Simulation summary

| compound | system | observed | functional | electronic DOS in a window of about ±0.2 eV centered on the Fermi energy [states/eV per atom] | spin polarization near the Fermi level [%] | max. atomic spin moment m_s [μ_B] | strain energy per atom [meV atom⁻¹] | uniaxial tensile stress (negative in compression) [GPa] |
|---|---|---|---|---|---|---|---|---|
| D019 Fe3Ga | ε_[0001] = -2%, uniaxial | unstrained Fe3Ga (Fm-3m): ordered moment = 2.5 μB (for Fe) | LDA | 0.864 | 23.22 | 1.960 | 4.320 | -6.465 |